First-principles data

Formula  Space group  System  Functional  Remark  Result  experiment
NbAu  P4/mmm  -  HSE06  -  calculated band gap 0.00 eV  -
hexagonal Mn4ZnGaC2(11-20)  P-6m2  7.1 Å film  r2SCAN  -  net spin moment 1.37 μB/atom  -
Sr3Sn2O7  Cmcm  -  r2SCAN  -  lattice constant a 20.54 Å; lattice constant b 5.798 Å; lattice constant c 5.722 Å  a = 20.688, b = 5.736, c = 5.71 Å (diffraction, on the paper's own axes)
trigonal Mg2Zn6S7Se  P3m1  Cl_S (site 4 of 7), 1 in 21  r2SCAN  -  substitution energy 1.93 eV  -
orthorhombic InMnF3(100)  Ama2  4.1 Å film  r2SCAN  not the ground state  max. atomic spin moment m_s 4.193 μB  -
hexagonal Ba2PtCuSb2  P-6m2  neutral V_Cu, 24-atom cell, from the pure elements  PBEsol  -  formation enthalpy 0.59 eV  -
monoclinic InGaAlP3(010)  Cc  17.8 Å film  LDA  -  CBM depth below vacuum 4.33 eV  -
orthorhombic Sr3CaPd4P4  Pmm2  -  r2SCAN  -  average volume per atom 21.5 Å3/atom  -
HfNi2Si2  I4/mmm  -  r2SCAN  -  N(E) within ~0.4 eV of E_F 0.537 states/eV per atom  -
cubic Tl2Pt2O7  Fd-3m  -  r2SCAN  -  lattice constant a 10.19 Å  -
monoclinic Ag2HgGeS2Se2  C2  neutral S_Se, 32-atom cell  HSE06  -  average outward breathing displacement of the defect's nearest neighbours -0.095 Å; maximum host-atom displacement 0.175 Å  -
monoclinic Au5Ag5Al2  C2/m  -  HSEsol  -  N(E) within ~0.4 eV of E_F 0.242 states/eV per atom  -
trigonal Sn5Te7  P-3m1  Br_Te (site 1 of 4), 1 in 21  r2SCAN  doubtful: it includes the strain energy of another functional's geometry  substitution energy -0.87 eV  -
HfTiGe2O8  Pm  -  LDA  -  calculated widest DOS gap near the Fermi level E_F 1.785 eV; calculated HOMO-LUMO energy gap ΔE_HL 1.785 eV  -
MgLa2O4  Cmce  -  HSE06  -  calculated widest DOS gap near the Fermi level E_F 4.854 eV; calculated HOMO-LUMO energy gap ΔE_HL 4.854 eV  -
YHf2Rh3  P4/mmm  neutral Rh-on-Hf antisite, 24-atom cell  optB88-vdW  -  N(E) within ~0.4 eV of E_F 0.724 states/eV per atom  -
monoclinic MgCd2Cl6  C2/m  -  HSE06+D3  -  calculated minimum direct band gap 5.319 eV  -
HfZrSe4  Pc  -  PBEsol  doubtful  effective mass of electrons 1.72 m₀  -
rhombohedral In5Ga2As7  R3m  Ge_Ga (site 1 of 2), 16.7% Ge  r2SCAN+rVV10  -  calculated HOMO-LUMO energy gap ΔE_HL 0.000 eV  -
triclinic Hf2Mo2C3  P-1  -  rev-vdW-DF2  -  N(E) within ~0.4 eV of E_F 0.407 states/eV per atom  -
YZnGa3  -  (100) film, about 8 Å thick, with In for the outermost Ga  HSEsol  -  work function Φ 4.12 eV  -
tetragonal La14InAl  P4/mmm  neutral O_i, 32-atom cell  SOGGA  -  N(E) within ~0.4 eV of E_F 1.367 states/eV per atom  -
rhombohedral In3Se(10-10)  R-3m  3.4 Å film  r2SCAN+D3(BJ)  doubtful: it includes the strain energy of another functional's geometry  surface energy 0.45 J/m^2  -
TiSn3S8  P-3m1  Se substituting for S (site 3 of 4), 1 in 24  HSE06+D3(BJ)  -  calculated widest DOS gap near the Fermi level E_F 1.314 eV; calculated HOMO-LUMO energy gap ΔE_HL 1.314 eV  -